Simulation summary

crystal, symmetry, case, lab value, method, remark, result
Be3Zn3S4Se2, Cm, -0.5% uniaxial strain along [001], -, HSE06@PBE, -, computed direct band gap 3.975 eV
GeZrN2, P-6m2, -, -, PW91, doubtful, average DOS within approximately ±0.2 eV of the Fermi level 0.228 states/eV per atom
NiPt, "Pm3̄m, #221", -, "NiPt (P4/mmm): formation enthalpy -19 kJ/mol (298 K, calorimetry)", LDA, doubtful: it includes the strain energy of another functional's geometry, formation enthalpy 0.04 eV/atom
zinc blende GaSb, -, -, bulk modulus 56.1 GPa (4-coordinated), MACE-MPA-0+D3(BJ) (machine-learned potential), -, bulk modulus B 54 GPa
Ta3VW2N6, Pmm2, +3% biaxial strain in the (001) plane, -, PBEsol, -, average DOS within approximately ±0.4 eV of the Fermi level 0.360 states/eV per atom; ΔE vs. the undeformed cell 43.80 meV per atom; half-trace of the in-plane stress tensor (compression negative) 21.96 GPa
Ba2HfZrO6, P4/mmm, -0.8% biaxial strain in the (110) plane, -, SCAN, -, computed band gap 3.83 eV
10H-ZnS, -, (101̄0) plane strained biaxially by +1%, "unstrained ZnS (10-layer polytype, P63mc): volume 19.76 Å³/atom (diffraction)", Stillinger-Weber (force field), -, volume per atom 19.9 Å³/atom
ordered InGa₀.₅Al₀.₅O₃, "R3, #146", [0001] axis strained uniaxially by +2%, -, revPBE, -, effective mass of electrons 0.24 m₀
ZnSnAs2, R3m, -, -, PBE+D3(BJ), doubtful, average DOS within approximately ±0.2 eV of the Fermi level 0.063 states/eV per atom
Mg₃Zn₃SSe₅, "P3m1, #156", in the unit cell of Cd₃Zn₃SSe₅, -, HSE06, -, computed direct band gap 2.733 eV
orthorhombic LaGaO₃, -, -, "density 7.208 g/cm³ (perovskite, from unit-cell volume), a = 5.486, b = 7.764, c = 5.514 Å (diffraction, on the paper's own axes)", PBE, -, density ρ 6.950 g/cm³; mean nearest-neighbor separation 2.093 Å; a-axis length 5.594 Å; lattice constant b 7.883 Å; c-axis length 5.562 Å; mean bond length between the Ga site and its 6 nearest neighbours 2.018 Å
BaBeTe₂, "R3̄m, #166", -, -, PBEsol, -, hole effective mass (harmonic mean over directions) 0.178 m₀
ordered TaSi₀.₇₅Ge₀.₂₅, "Pmmm, #47", -, -, PET-OMAD-S (machine-learned potential), -, softest optical mode frequency at q = 0 (negative if unstable) -98.46 cm^-1
Er₂Ni₃Ga₅, "Ibam, #72", -, -, PBE, -, volume per atom 16.4 Å³/atom
HfZr₂SnS₈, "Cm, #8", -, -, r2SCAN+D3(BJ), -, a-axis length 13.33 Å; lattice constant b 3.650 Å; c-axis length 12.71 Å; density ρ 4.476 g/cm³; mean nearest-neighbor separation 2.542 Å; conventional unit cell angle β 118.0 °
Sb₄FeAl₇O₁₈, "P2, #3", -, -, r²SCAN, -, largest atomic spin magnetic moment 4.140 μB
tetragonal rutile SnO₂, -, (110) plane strained biaxially by -1%, "unstrained SnO2 (cassiterite, P42/mnm): density 6.95 g/cm³ (single crystal); unstrained SnO2 (rutile, P42/mnm): a = 4.738, c = 3.188 Å (299 K, X-ray diffraction)", r²SCAN, -, a-axis length 4.746 Å; c-axis length 3.169 Å; density ρ 7.014 g/cm³; mean nearest-neighbor separation 2.046 Å; d_min(Sn–first shell) 2.037 Å; d_max from Sn to its first coordination shell 2.063 Å
CsFeGe3O8, C2, -, -, r²SCAN, -, net magnetization 0.00 μ_B/atom
AuSrH₃, "Pm3̄m, #221", -, -, PBEsol, -, softest optical mode frequency at q = 0 (negative if unstable) 84.40 cm^-1
VMo₂N₃, "P6̄m2, #187", -, -, LDA, -, formation enthalpy -1.05 eV/atom
PtSb2, Pa-3, on the lattice of PtBi2, -, PBEsol, -, mean nearest-neighbor separation 2.787 Å; mean bond length between the Sb site and its 4 nearest neighbours 2.817 Å
rock salt PbTe, "Fm3̄m, #225", (001) plane strained biaxially by -0.5%, "unstrained PbTe (rock-salt, Fm-3m): band gap 0.3 eV", GW (G0W0 from PBEsol), -, computed band gap 1.03 eV
SnPtS3Se, P3m1, -0.8% biaxial strain in the (0001) plane, -, HSE06@PBE, -, computed direct band gap 1.987 eV
MoO3, -, sheet, -, PBEsol, -, ionization potential (IP) 8.50 eV